Q: What does WC give for Sr2Au6Ge in Fm-3m (remark: doubtful: it includes the strain energy of another functional's geometry)?
A: The E_f is -0.49 eV per atom.

Q: What does BEEF-vdW give for Sc6PBi5 in C2/m (remark: doubtful: it includes the strain energy of another functional's geometry)?
A: The E_f is -0.72 eV per atom.

Task: estimate the PET-OMat-S (machine-learned potential) result for TaRhCo2 in P4/mmm.
Answer: E_f -0.34 eV per atom

Q: What does AM05 give for InIrLi2 in I4/mmm?
A: The average volume per atom is 15.0 Å³/atom.
As measured, InIrLi2 (Fm-3m) has a volume of 17.01 Å³/atom (diffraction).

Q: What does HSE06 give for MgAgAs-type ErNiSb?
A: The net spin moment is 1.00 μB/atom.

Task: estimate the r2SCAN+D3(BJ) result for W2TaS2Se2Te2 in P3m1.
Answer: electronic density of states near the Fermi level (within about 0.2 eV) 0.493 states/eV per atom

Task: estimate the HSE06+D3 result for Hf2PtSe6 in R-3.
Answer: theoretical minimum vertical band gap 1.746 eV

Q: What does rVV10 give for Mo2SSeTe2 in P3m1?
A: The elastic stiffness c44 is 14.48 GPa and the Poisson's ratio from the Hill-averaged bulk and shear moduli is 0.239.

Q: What does HSE03 give for C10H4N4S4 in P2_1/c?
A: The electron effective mass is 3.06 mₑ.

Q: What does PBEsol give for TeS in P1?
A: The θD from elastic constants is 199.9 K.

Q: What does PBEsol give for Ba2NiAl in R3m (on the lattice of Ba2PtAl)?
A: The theoretical E_gap is 0.00 eV.

Task: estimate the r²SCAN result for Hf2WSe3Te3 in P3m1 (remark: doubtful: it includes the strain energy of another functional's geometry).
Answer: E_f -0.88 eV per atom

Task: estimate the r²SCAN result for CuZrP2 in P4/nmm.
Answer: average volume per atom 15.1 Å³/atom

Task: estimate the mBEEF result for 2H-TaS2 (-0.5% biaxial strain in the (0001) plane).
Answer: theoretical E_gap 0.00 eV

Q: What does r²SCAN give for Hf2TiSiC4 in P3m1 (P3m1 order with 30% unlike pairs)?
A: The E_f is -0.34 eV per atom.

Q: What does HSE06 give for PtRh3Al in Imm2?
A: The electronic density of states near the Fermi level (within about 0.2 eV) is 0.461 states/eV per atom.

Q: What does HSE06+BSE give for Ca2Nb2O7 in C2/m (+2% biaxial strain in the (001) plane)?
A: The Eb^exc of the direct-exciton ground state is 1.688 eV, the optical gap (lowest bright exciton) is 4.301 eV and the n_BSE(589 nm) is 1.973.
Measurements on unstrained Ca2Nb2O7 (P21) find a refractive index of 1.97 (single crystal, least principal value).

Q: What does PET-OMat-S+D3(BJ) (machine-learned potential) give for HfZr2Se6 in P-31c?
A: The average volume per atom is 24.3 Å³/atom.

Q: What does HSE06 give for MnFe3Ni8 in Fmmm?
A: The electronic density of states near the Fermi level (within about 0.4 eV) is 0.261 states/eV per atom, the DOS spin polarization near EF is -17.92 % and the largest atomic spin magnetic moment is 3.829 Bohr magnetons.

Q: What does PBEsol give for CaIn2SnO6 in R-3?
A: The B0 is 98 GPa.

Q: What does PBEsol give for SmGd2AlN in P4/mmm?
A: The average volume per atom is 22.3 Å³/atom.

Task: estimate the HSE12s result for ZrMnZn3Hg in R3m.
Answer: electronic density of states near the Fermi level (within about 0.2 eV) 0.653 states/eV per atom, DOS spin polarization near EF -25.59 % and largest atomic spin magnetic moment 4.399 Bohr magnetons

Task: estimate the SevenNet-0 (machine-learned potential) result for FeCo2Ga in P4/mmm.
Answer: elastic stiffness c44 100.3 GPa, Poisson's ratio from the Hill-averaged bulk and shear moduli 0.314, isotropic aggregate VP 5.115 km s⁻¹, S-wave velocity of the polycrystalline material 2.666 km s⁻¹ and θD from elastic constants 391.8 K

Q: What does HSE06 give for SnSi2 in Pm?
A: The theoretical E_gap is 0.76 eV.

Q: What does SevenNet-l3i5 (machine-learned potential) give for Ba2SrSn3O9 in Cmmm (remark: without LO-TO splitting)?
A: The top zone-centre optical mode is 691 1/cm.

Q: What does MS2 give for Nb3GeO6 in P6_322 (-0.8% biaxial strain in the (0001) plane)?
A: The theoretical E_gap is 0.00 eV.

Task: estimate the PBEsol result for CaIn2S4 in I422.
Answer: average volume per atom 23.6 Å³/atom
When CaIn2S4 (Fd-3m) is measured, the volume is 22.33 Å³/atom (diffraction).

Task: estimate the LDA (VWN) result for Tl2MgH4 in I4/mmm.
Answer: electronic density of states near the Fermi level (within about 0.2 eV) 0.063 states/eV per atom

Q: What does HSE06 give for Mg2La2Sb2C in I4/mmm?
A: The average volume per atom is 25.1 Å³/atom.

Q: What does MACE-MPA-0 (machine-learned potential) give for B20 PtAl in P213 (+1% uniaxial strain along [110])?
A: The strain energy is 0.810 meV per atom and the σ_uniaxial (tensile > 0) is 1.733 GPa.

Task: estimate the LDA (VWN) result for cubic CaSiO3 perovskite in Pm-3m (-3% uniaxial strain along [001]).
Answer: electron effective mass 0.40 mₑ

Q: What does HSE06 give for RbAgSiCl6 in P312 (at 2 GPa)?
A: The cell parameter a is 6.629 Å, the lattice constant c is 6.360 Å, the density ρ is 2.978 g/cm3, the average nearest-neighbor distance is 2.365 Å, the smallest first-neighbour distance of silicon is 2.204 Å and the longest Si bond length in the first coordination shell is 2.204 Å.